{"formula": "SmSnO", "sg": "P4/nmm", "xc": "MACE-MPA-0 (machine-learned potential)", "minimum optical phonon frequency ω_min at the Γ point (imaginary modes negative) [1/cm]": 33.87}
{"formula": "Au4Ag3", "sg": "Immm", "xc": "SevenNet-l3i5 (machine-learned potential)", "G_Hill [GPa]": 18.17, "Young's modulus E in the Hill approximation [GPa]": 51.82, "ν_VRH": 0.426, "longitudinal wave velocity of the polycrystalline aggregate [km s⁻¹]": 3.107, "polycrystalline shear wave velocity [km s⁻¹]": 1.116, "Debye temperature derived from elastic moduli [K]": 143.8}
{"formula": "InAl4As4Sb", "sg": "I-4m2", "case": "+2.4% isotropic strain within the (001) plane", "xc": "GFN1-xTB (tight binding)", "strain energy [meV per atom]": 2.886, "average of the two in-plane principal stresses (tension taken as positive) [GPa]": 0.728}
{"formula": "Pd5Ag2As", "sg": "I4/mmm", "case": "-2.25% biaxial strain in the (110) plane", "xc": "r2SCAN", "unit cell dimension a [Å]": 4.255, "lattice parameter c [Å]": 13.80, "density ρ [g/cc]": 10.96, "average nearest-neighbor distance [Å]": 2.693, "smallest first-neighbour distance of arsenic [Å]": 2.654, "d_max from As to its first coordination shell [Å]": 3.104}
{"formula": "CaAgO2", "sg": "P4/mmm", "xc": "BLYP", "remark": "doubtful: it includes the strain energy of another functional's geometry", "formation energy from the elements [eV per atom]": -1.62}
{"formula": "W6PtRh", "sg": "P4/mmm", "xc": "PBEsol", "mean density of states in a window of roughly ±0.2 eV centred on E_F [states/eV per atom]": 0.882}
{"formula": "Zn2PbSe4", "sg": "I-42m", "xc": "HSE06", "calculated direct gap E_g,dir [eV]": 0.352}
{"formula": "Ba3La6Fe2Co", "sg": "P-31m", "xc": "MACE-MPA-0 (machine-learned potential)", "volume per atom [Å^3/atom]": 36.7}
{"formula": "CrRh3", "sg": "Pm-3m", "case": "uniaxial strain ∥ [111]: +3.6%, transverse dimensions constant", "xc": "r2SCAN", "average nearest-neighbor distance [Å]": 2.680, "smallest first-neighbour distance of chromium [Å]": 2.680, "d_max from Cr to its first coordination shell [Å]": 2.745}
{"formula": "β-acetonitrile (MeCN)", "case": "at 3 GPa", "xc": "r2SCAN+D4", "conduction-band effective mass [m0]": 0.98}
{"formula": "Ti2CoPt2Si4", "sg": "P-3m1", "xc": "r2SCAN+rVV10", "mean density of states in a window of roughly ±0.2 eV centred on E_F [states/eV per atom]": 0.564}
{"formula": "MnRuGe", "sg": "P63/mmc", "xc": "PBEsol", "formation energy from the elements [eV per atom]": -0.14}
{"formula": "K3TeF", "sg": "Pm-3m", "xc": "PET-OMat-S (machine-learned potential)", "incompressibility [GPa]": 20}
{"formula": "xenon", "sg": "Fm-3m", "case": "at 4 GPa", "xc": "rVV10", "calculated energy band gap [eV]": 5.88, "expt.": "Xe (solid) at ambient pressure: band gap = 9.28 eV (ionization to conduction band bottom)"}
{"formula": "chalcopyrite-type zinc tin phosphide", "case": "-1% isotropic strain within the (001) plane", "xc": "B3LYP", "calculated direct gap E_g,dir [eV]": 1.956, "median ħω of optical transitions [eV]": 5.121, "expt.": "unstrained ZnSnP2 (I-42d): band gap = 1.66 eV"}
{"formula": "AuAgCu2In", "sg": "R3m", "xc": "PBEsol", "mean density of states in a window of roughly ±0.2 eV centred on E_F [states/eV per atom]": 0.325}
{"formula": "Fe3GeO4", "sg": "I-42m", "xc": "PBEsol+DMFT", "remark": "not the ground state", "calculated energy band gap [eV]": 1.58}
{"formula": "La2PbI2", "sg": "R-3m", "case": "-0.5% isotropic strain within the (001) plane", "xc": "r2SCAN+D3(BJ)", "strong-absorption onset (α = 10 μm⁻¹) [eV]": 0.736, "589 nm reflectivity [%]": 24.53, "index of refraction n for 589 nm light": 2.601, "absorption index k at 589 nm": 0.905, "index of refraction n for 193 nm light": 1.554, "absorption index k at 193 nm": 1.778}
{"formula": "Hg3ZnS2Se2", "sg": "P3m1", "case": "uniaxial [1-100] strain of +0.5%", "xc": "Stillinger-Weber (force field)", "volume per atom [Å^3/atom]": 25.2}
{"formula": "PtS2F2", "sg": "C2/m", "case": "at 1.5 GPa", "xc": "optB88-vdW", "mean density of states in a window of roughly ±0.2 eV centred on E_F [states/eV per atom]": 0.473}
{"formula": "L10 CoPt", "sg": "P4/mmm", "case": "uniaxial [001] strain of +0.5%", "xc": "PBEsol+SOC", "net spin moment [μ_B/atom]": 1.06, "expt.": "unstrained CoPt (P4/mmm): net moment = 1.2 μB/atom"}
{"formula": "CSn4", "sg": "I41/amd", "xc": "r2SCAN", "remark": "doubtful", "mean density of states in a window of roughly ±0.2 eV centred on E_F [states/eV per atom]": 0.242}
{"formula": "WCrOs", "sg": "Imma", "xc": "AM05", "mean density of states in a window of roughly ±0.2 eV centred on E_F [states/eV per atom]": 0.897}
{"formula": "LiH2I", "sg": "P21/m", "xc": "rev-vdW-DF2", "remark": "doubtful", "average nearest-neighbor distance [Å]": 1.800, "lattice parameter c [Å]": 9.480, "avg. NN distance at the Li site (2 neighbors) [Å]": 2.823}
{"formula": "alpha-PbO2-type SnO2", "sg": "Pbcn", "case": "-3% biaxial strain in the (100) plane", "xc": "optB88-vdW", "calculated direct gap E_g,dir [eV]": 1.293, "expt.": "SnO2 (Pbcn): band gap = 3.74 eV (film, optical transmission)"}
{"formula": "Hf3CdC2", "sg": "P63/mmc", "xc": "PBEsol", "mean density of states in a window of roughly ±0.4 eV centred on E_F [states/eV per atom]": 0.393}
{"formula": "uranium diantimonide", "sg": "P4/nmm", "case": "uniaxial strain ∥ [110]: +1.5%, transverse dimensions constant", "xc": "PBEsol", "net spin moment [μ_B/atom]": 0.00}
{"formula": "YbFe2O4", "sg": "C2/m", "xc": "HSE06", "remark": "4f levels left out", "calculated energy band gap [eV]": 2.77, "expt.": "YbFe2O4 (R-3m): optical gap = 0.1 eV (approximate, linear extrapolation of absorption coefficient, ~50 nm film on YSZ (111), optical absorption edge extrapolation)"}
{"formula": "ordered PbSe0.8Te0.2", "sg": "R3m", "xc": "r2SCAN", "conduction-band effective mass [m0]": 0.39}
{"formula": "Rh3Pd5", "sg": "I-4m2", "xc": "PET-OMAD-S (machine-learned potential)", "volume per atom [Å^3/atom]": 14.1}
{"formula": "MgCdY6Al4", "sg": "P4/mmm", "xc": "MS-PBEl", "mean density of states in a window of roughly ±0.4 eV centred on E_F [states/eV per atom]": 0.502}
{"formula": "K2AuGaF6", "sg": "C2/m", "xc": "optB88-vdW", "calculated energy band gap [eV]": 3.27}